Simulation summary

DFT (PBEsol) gives orthorhombic RbCu2VS4 (Ama2) a unit-cell edge length a of 7.305 Å, a lattice constant b of 18.110 Å and a lattice constant c of 5.333 Å. When it is measured, a = 7.382, b = 18.187, c = 5.413 Å (293 K, diffraction, on the paper's own axes).

BLYP predicts that hexagonal Nd3Ga3Ge2O10S3 (P-62c) has a unit-cell edge length a of 10.314 Å and a lattice constant c of 7.503 Å. Experimentally, Nd3Ga3Ge2O10S3 (P-62c) has a = 10.016, c = 7.337 Å (hexagonal, single crystal).

r2SCAN meta-GGA predicts that tetragonal CuFeS2 (I-42d) has a unit-cell edge length a of 5.265 Å and a lattice constant c of 10.409 Å. Measurements on it find a = 5.25 Å (chalcopyrite, 298 K).

DFT-LDA gives orthorhombic K2SO4 (Pnma) a unit-cell edge length a of 7.254 Å, a lattice constant b of 5.588 Å and a lattice constant c of 9.778 Å. Measurements on it find a = 7.456, b = 5.776, c = 10.08 Å (diffraction, on the paper's own axes).

BEEF-vdW gives monoclinic Na2CdGe2Se6 (Cc) a unit-cell edge length a of 7.760 Å, a lattice constant b of 13.494 Å, a lattice constant c of 12.456 Å and a unit cell parameter beta of 98.40 °.

r2SCAN meta-GGA gives TiBr2 (P-3m1) a unit-cell edge length a of 3.832 Å and a lattice constant c of 6.531 Å. Measurements on it find a = 3.629, c = 6.492 Å (CdI2 type).

optB86b-vdW gives Ag2In2GeSe6 (Cc) a unit-cell edge length a of 12.786 Å, a lattice constant b of 7.552 Å, a lattice constant c of 12.726 Å and a unit cell parameter beta of 109.95 °. In the lab, Ag2In2GeSe6 (Cc) shows a = 12.692, b = 7.492, c = 12.644 Å (on the paper's own axes).

B3LYP predicts that orthorhombic CsTbCdSe3 (Cmcm) has a unit-cell edge length a of 4.372 Å, a lattice constant b of 16.626 Å and a lattice constant c of 11.415 Å. In the lab, CsTbCdSe3 (Cmcm) shows a = 4.261, b = 15.832, c = 11.11 Å (153 K, diffraction, on the paper's own axes).

HSE06 hybrid DFT predicts that rhombohedral K3B6O10Cl (R3m) has a unit-cell edge length a of 10.069 Å and a lattice constant c of 8.970 Å. In the lab, it shows a = 10.075, c = 8.864 Å (296 K, diffraction).

DFT (PBEsol) predicts that monoclinic KInSe2 (C2/c) has a unit-cell edge length a of 11.429 Å, a lattice constant b of 11.441 Å, a lattice constant c of 15.652 Å and a unit cell parameter beta of 100.04 °.

DFT (PBE) predicts that orthorhombic LaScO3 (Pnma) has a unit-cell edge length a of 5.835 Å, a lattice constant b of 8.145 Å and a lattice constant c of 5.698 Å. In experiments on LaScO3 (Pnma), a = 5.791, b = 8.095, c = 5.68 Å (diffraction, on the paper's own axes).

optB86b-vdW gives C15 TmPt2 a unit-cell edge length a of 7.592 Å. Experiment gives TmPt2 (Fd-3m) a = 7.556 Å (diffraction).

r2SCAN meta-GGA predicts that ZnSeO3 (Pbca) has a unit-cell edge length a of 6.223 Å, a lattice constant b of 11.992 Å and a lattice constant c of 7.252 Å. Experimentally, it has a = 6.225, b = 11.976, c = 7.188 Å (diffraction, on the paper's own axes).

SCAN gives tetragonal Na2ZnGe2Se6 (I4/mcm) a unit-cell edge length a of 7.825 Å and a lattice constant c of 18.796 Å. In experiments on it, a = 7.757, c = 18.734 Å (293 K, diffraction).

vdW-DF-cx predicts that orthorhombic Sr4V2O4(Se2O5)(SeO3)4 (Fdd2) has a unit-cell edge length a of 12.145 Å, a lattice constant b of 24.992 Å and a lattice constant c of 12.733 Å. When Sr4V2O4(Se2O5)(SeO3)4 (Fdd2) is measured, a = 12.158, b = 25.161, c = 12.859 Å (296 K, diffraction, on the paper's own axes).

optB86b-vdW predicts that covellite CuS has a unit-cell edge length a of 3.784 Å and a lattice constant c of 16.373 Å. Measurements on CuS (P63/mmc) find a = 3.792, c = 16.34 Å (covellite).

vdW-DF2 predicts that trigonal Cs3Sb2Br9 (P-3m1) has a unit-cell edge length a of 8.104 Å and a lattice constant c of 10.027 Å. When it is measured, a = 7.896, c = 9.699 Å (trigonal layered halide perovskite, synchrotron powder XRD).

HSE06+D3 predicts that L12 Pd3Pb has a unit-cell edge length a of 3.990 Å. In the lab, it shows a = 4.035 Å (L1_2).

r²SCAN+D4 predicts that Heusler Pd2HfAl has a unit-cell edge length a of 6.372 Å. In experiments on it, a = 6.367 Å (295 K, powder X-ray diffraction).

HSEsol gives α-Bi2O3 (P2_1/c) a unit-cell edge length a of 5.796 Å, a lattice constant b of 8.150 Å, a lattice constant c of 7.434 Å and a unit cell parameter beta of 112.90 °. When Bi2O3 (P21/c) is measured, a = 5.849, b = 8.166, c = 7.51 Å (monoclinic alpha, P21/c setting, on the paper's own axes).

HSE06 hybrid DFT gives cubic Cs2SnBr6 a unit-cell edge length a of 11.152 Å. When Cs2SnBr6 (Fm-3m) is measured, a = 10.79 Å (J1_1 (K2PtCl6 type), diffraction).

SCAN predicts that MoSi2-type OsAl2 has a unit-cell edge length a of 3.136 Å and a lattice constant c of 8.306 Å. Experimentally, it has a = 3.162, c = 8.302 Å.

optB86b-vdW predicts that Cs2W3O9(TeO3) (P63) has a unit-cell edge length a of 7.366 Å and a lattice constant c of 12.336 Å. As measured, it has a = 7.328, c = 12.408 Å (296 K, diffraction).

vdW-DF2 predicts that HfGeO4 (I41/a) has a unit-cell edge length a of 4.978 Å and a lattice constant c of 10.826 Å. Experimentally, it has a = 4.849 Å (scheelite, X-ray diffraction).